Within PET-OMat-S (machine-learned potential), orthorhombic Cd1 Cl1 P1 Sr1 (space group Pmm2) (on the lattice of CaCdPCl) is found to have a bulk modulus of 54 GPa.
Within HSE03, cubic Pt1 Si1 Zr1 (space group F4̄3m) (-1% biaxial strain in the (001) plane) is found to have a calculated band gap of 1.5 eV.
Within r²SCAN, orthorhombic La3 Sc1 (space group Imm2) (+2.4% uniaxial strain along [010]) is found to have a lattice constant a of 3.707 Å, a lattice constant b of 12.04 Å, a lattice constant c of 6.226 Å, a density of 5.517 g/cm³, a mean distance to the nearest neighbour of 3.510 Å and a shortest distance from Sc to its first shell of neighbours of 3.489 Å.
orthorhombic C1 N3 Nb2 Ti2 (space group Pmmm) (-0.5% uniaxial strain along [010]) was studied in PBEsol, where its lattice constant a equals 3.058 Å, its lattice constant b equals 4.291 Å, its lattice constant c equals 6.142 Å, its density equals 6.914 g/cm³, its mean distance to the nearest neighbour equals 2.142 Å and its shortest distance from C to its first shell of neighbours equals 2.136 Å.
cubic As1 Au6 O8 P1 (space group P23) was studied in vdW-DF, where its volume equals 16 Å³/atom.
Within GFN1-xTB (tight binding), 4H-SiC (space group P63mc) (at 7.5 GPa) is found to have a volume of 11 Å³/atom. As measured, SiC (R3m) at ambient pressure has a volume of 10.34 Å³/atom (diffraction).
MoCu (space group P4/mmm) was studied in PBE, where its lowest optical phonon at the zone centre (negative if imaginary) equals 153.5 cm⁻¹.
Within MACE-MPA-0+D3(BJ) (machine-learned potential), rhombohedral ordered AlAs₀.₆Sb₀.₄ (space group R3m) is found to have a bulk modulus of 74 GPa.
θ-Al2Cu (space group I4/mcm) (+1% biaxial strain in the (001) plane) was studied in optB86b-vdW (remark: doubtful: the k-mesh, or the interpolation on it, may be too coarse), where its density of states within about 0.2 eV of the Fermi level equals 0.331 states/eV per atom.
tetragonal Ba1 Fe2 O6 Sn1 (space group P4/mmm) was studied in PBEsol, where its volume equals 11 Å³/atom.
monoclinic Mg1 O3 Sn1 (space group C2/m) (on the lattice of CdSnO3) was studied in PBE, where its electron effective mass equals 0.24 m_e.
Within PBE, tetragonal Fe2 La1 P2 (space group I4/mmm) (-1.6% biaxial strain in the (001) plane) is found to have a density of states within about 0.2 eV of the Fermi level of 0.790 states/eV per atom and a mean in-plane stress, positive in tension of -3.802 GPa.
Rh was studied in r²SCAN, where its bulk modulus equals 282 GPa. Measurements on Rh (Fm-3m) find a bulk modulus of 271 GPa (fcc).
Within mBJ, H2TiTeO6 (space group R-3) is found to have an electron effective mass of 1.26 m_e.
Within LDA, trigonal B2 Ga1 N2 P1 (space group P3m1) (at 10 GPa) is found to have a hole mass (harmonic mean over directions) of 0.374 m_e.
tetradymite-type Sb₂SeTe₂ was studied in PBE+D3(BJ) (remark: without LO-TO splitting), where its highest zone-center phonon equals 180 cm-1. Experimentally, it has a highest zone-centre phonon of 168 cm⁻¹ (rhombohedral tetradymite-type, 300 K, polarised micro-Raman).
Within PBEsol, orthorhombic ordered Mg₀.₄Zn₀.₆O (space group Imm2) is found to have a longest distance from Mg to its first shell of neighbours of 1.971 Å.
WIrO6 (space group P4/mmm) (+2.4% uniaxial strain along [001]) was studied in r²SCAN, where its volume equals 14 Å³/atom.
orthorhombic ordered Ta₀.₂₅Nb₀.₇₅O₂ (space group Cmmm) (+2% biaxial strain in the (001) plane, other dimensions held) was studied in SevenNet-l3i5 (machine-learned potential), where its energy relative to the unstrained cell equals 15.55 meV/atom and its mean in-plane stress, positive in tension equals 9.671 GPa.
MnNi2Al (space group Fm-3m) was studied in WC, where its magnetic moment equals 1.0 μB/atom.
Within PBE, orthorhombic ordered W₀.₅Mo₀.₅IrO₄ (space group Pmmm) is found to have a volume of 11 Å³/atom.
Within GW (G0W0 from PBE), trigonal ordered Hg₀.₅Mg₀.₅S (space group P3m1) is found to have a calculated smallest direct gap of 1.540 eV.
Cd2SbCl (space group R-3m) (on the lattice of Cd2AsCl) was studied in r²SCAN, where its density of states within about 0.2 eV of the Fermi level equals 0.246 states/eV per atom and its mean Fermi velocity equals 7.381 10⁵ m/s.
rhombohedral B6 P1 (space group R3̄m) was studied in HSE06, where its calculated smallest direct gap equals 3.484 eV.
BaAl4 (space group I4/mmm) was studied in PBE+D3(BJ), where its density of states within about 0.2 eV of the Fermi level equals 0.265 states/eV per atom.
Within LDA, monoclinic As1 Fe2 Ga1 (space group P2₁) (-2% biaxial strain in the (001) plane) is found to have a volume of 12 Å³/atom.
chalcopyrite ZnGeP₂ (-3% biaxial strain in the (001) plane) was studied in mBJ, where its calculated smallest direct gap equals 2.221 eV. Experimentally, unstrained ZnGeP2 (chalcopyrite, I-42d) has a smallest direct gap of 2.37 eV (298 K).
Within PBEsol, InHfZr3AlN2 (space group P3m1) is found to have a density of 7.875 g/cm³, a mean distance to the nearest neighbour of 2.434 Å, a lattice constant a of 3.229 Å, a lattice constant c of 14.53 Å and a mean distance from the In site to its 12 nearest neighbours of 3.163 Å.
Within PBEsol, tetragonal Ga4 Na1 (space group I4/mmm) (+1% uniaxial strain along [001]) (remark: without LO-TO splitting) is found to have a highest zone-center phonon of 242 cm-1.
Within PET-OMAD-S (machine-learned potential), tetragonal Bi1 Sb1 Se4 Sn1 (space group I4̄m2) is found to have a volume of 27 Å³/atom.
orthorhombic Co1 Ni1 Pd1 Pt1 (space group Pmmm) was studied in EAM (force field), where its volume equals 13 Å³/atom.
Within optB86b-vdW, Zr2NbV2Re (space group C2/m) (-3% biaxial strain in the (010) plane) is found to have a density of states within about 0.2 eV of the Fermi level of 1.086 states/eV per atom.